Calculated properties

[DFT (PBEsol)] tetragonal SnNiFe2 (P4/mmm, tetragonal): magnetic moment = 1.17 μB/atom
[SCAN] HfMo2VO8 (C222) (remark: not the ground state): magnetic moment = 0.42 μB/atom
[optPBE-vdW] Fe2Ni9As (P4/mmm): magnetic moment = 0.86 μB/atom
[HISS] SrLaVO4 (Fmm2): magnetic moment = 0.29 μB/atom
[optB86b-vdW] Fe7Pt (I4/mmm): magnetic moment = 2.35 μB/atom
[HSE06 hybrid DFT] cubic ZnCr (Pm-3m, cubic): magnetic moment = 0.00 μB/atom
[HSE06 hybrid DFT] cubic PbAu2Gd (Fm-3m, cubic): magnetic moment = 1.81 μB/atom
[SOGGA] monoclinic GaAl2Fe6B6 (C2/m, monoclinic): magnetic moment = 0.49 μB/atom
[DFT (PBEsol)] triclinic MnPbLi2Cl6 (P-1, triclinic), ↑↑↓: magnetic moment = 0.17 μB/atom
[DFT (PBEsol)] Mn5Fe2Co3 (P4/mmm), -1% biaxial strain in the (100) plane: magnetic moment = 1.78 μB/atom
[MS2] orthorhombic RuSi3O8 (Immm, orthorhombic): magnetic moment = 0.17 μB/atom
[r2SCAN meta-GGA] Mn2S3 (R-3c), at 3 GPa: magnetic moment = 0.00 μB/atom
[r²SCAN+rVV10] trigonal PtFeF6 (P-31c, trigonal): magnetic moment = 0.50 μB/atom
[r2SCAN meta-GGA] orthorhombic NiFe (Pmma, orthorhombic), in the unit cell of FePd: magnetic moment = 1.92 μB/atom [measured: unstrained Fe0.5Ni0.5 (alloy, Fm-3m): saturation moment per atom = 1.69 μB (experimental value quoted from Swartzendruber et al.)]
[AM05+SOC] trigonal VSe2 (P-3m1, trigonal), (0001)-layered antiferromagnetic order (remark: doubtful): magnetic moment = 0.00 μB/atom
[HSE06+SOC] trigonal Ga2Co2Se5 (P-3m1, trigonal), at a pressure of 3 GPa: magnetic moment = 0.22 μB/atom